NaGeNbO5 (P21/c): calculated and measured properties

Volume: calculated: r²SCAN+rVV10 12.67 Å³/atom; r2SCAN meta-GGA 12.88 Å³/atom | lab: 12.87 Å³/atom (diffraction)